First-principles data

When Hf₂MnCo [I4mm, No. 107] is calculated with SevenNet-l3i5 (machine-learned potential), the B0 is 169 GPa.

We ran r2SCAN on AgCuAl2 [P-3m1] and found that its density of electronic states g(E) within roughly 0.2 eV on either side of the Fermi level is 0.365 states/eV per atom and its average electron speed at the Fermi level is 10.42 10⁵ m/s.

When ScAlO3 [R32] (R3 order with 29% unlike pairs) is calculated with PBEsol, the average volume per atom is 10.1 Å^3/atom. In the lab, ScAlO3 (Pnma) shows a volume of 9.30 Å³/atom (293 K, diffraction).

When SrLaGaO₄ [I4mm, No. 107] is calculated with PBEsol, the E_form is -2.84 eV atom⁻¹.

When TiSiO₄ [Cc, No. 9] is calculated with PBE, the crystallographic density Dx is 1.823 g/cm^3, the avg. NN distance rNN is 1.691 Å, the unit cell dimension a is 10.76 Å, the b is 10.28 Å, the unit cell dimension c is 10.44 Å and the β (conventional cell) is 118.1 °.

We ran PBE+D3(BJ) on BiSb₃Te₆ [Cm, No. 8] (+3% (100) biaxial strain, out-of-plane dimension fixed) and found that its avg. NN distance rNN is 2.914 Å, its shortest Sb–neighbor distance in the first coordination shell is 2.871 Å and its longest Sb bond length in the first coordination shell is 3.378 Å.

We ran PBEsol on Al₂NP [P3m1, No. 156] (remark: without LO-TO splitting) and found that its highest optical phonon frequency at Γ is 644 cm^-1.

We ran r2SCAN on BaPb₃V₄O₁₂ [R3̄, No. 148] and found that its calculated k-mesh bandgap (can be wider than the actual bandgap, values under 0.1 eV given as 0) is 0.00 eV.

We ran PBE on InAlCuO4 [R3m] and found that its E_form is -1.68 eV atom⁻¹.

We ran r2SCAN on CaC2 [R-3m] and found that its unit cell dimension a is 3.870 Å, its unit cell dimension c is 11.80 Å, its crystallographic density Dx is 2.087 g/cm^3, its avg. NN distance rNN is 1.701 Å and its minimum pair distance r_min around Ca sites is 2.606 Å. When CaC2 (I4/mmm) is measured, the density is 2.2 g/cm³ (298 K).

We ran PBE on Mn₄Ir₃RhSi₄ [Pm, No. 6] (-2.4% [010] uniaxial strain, lateral dimensions fixed) and found that its avg. NN distance rNN is 2.428 Å, its shortest Ir–neighbor distance in the first coordination shell is 2.334 Å and its longest Ir bond length in the first coordination shell is 2.442 Å.

We ran rSCAN on a 2D form of CrCl₃ and found that its magnetic moment is 0.75 μB/atom.

When ZrTe₂ [Fd3̄m, No. 227] is calculated with PBEsol, the average volume per atom is 29.8 Å^3/atom.

When BiRuO3 [R3c] is calculated with SevenNet-l3i5 (machine-learned potential), the E_form is -0.93 eV atom⁻¹.

We ran r2SCAN+D4 on Se [P3₁21, No. 152] (remark: doubtful: it relaxed to a cell whose proportions differ from the given one's by over 8%) and found that its average volume per atom is 27.4 Å^3/atom. As measured, Se (P3121) has a volume of 26.10 Å³/atom (diffraction).

We ran r2SCAN+D3(BJ) on MoSSe [P-6m2] (P-6m2 order with 30% unlike pairs) and found that its calculated electronic band gap is 0.65 eV. As measured, MoSSe (P3m1) has an optical gap of 1.78 eV (film, 1 layer, 0 K, photoluminescence of the neutral exciton).

When NaLi₂F₃ [I4/mmm, No. 139] is calculated with PBE, the E_form is -2.82 eV atom⁻¹.

We ran GFN1-xTB (tight binding) on ordered InP₀.₄As₀.₆ [Imm2, No. 44] ((010) in-plane biaxial strain of -0.75%) and found that its average volume per atom is 27.2 Å^3/atom.

When ordered Hf₀.₇₅Zr₀.₂₅S₂ [P4̄m2, No. 115] is calculated with PBE, the calculated electronic band gap is 0.75 eV.

We ran PBEsol on Na₃SbO₄ [P4̄3n, No. 218] ((111) in-plane biaxial strain of +1%) and found that its calculated electronic band gap is 2.24 eV.

When A15 Nb₃Sb ((001) in-plane biaxial strain of -0.8%) is calculated with PBEsol, the calculated electronic band gap is 0.00 eV. Measurements on unstrained Nb3Sb (A15, Pm-3n) find a band gap of 0 eV (a metal, no gap).

When NiCuAl6 [P-6m2] is calculated with RPBE, the calculated electronic band gap is 0.00 eV.

When AlBP₂ [P3m1, No. 156] is calculated with rVV10, the crystallographic density Dx is 2.681 g/cm^3, the avg. NN distance rNN is 2.126 Å, the unit cell dimension a is 3.410 Å, the unit cell dimension c is 12.27 Å and the mean bond length between the P site and its 3 nearest neighbours is 2.152 Å.

We ran PBEsol on CdInAlO₄ [R3m, No. 160] (uniaxial strain ∥ [0001]: -1.5%) and found that its mean transverse normal strain is 0.591 %.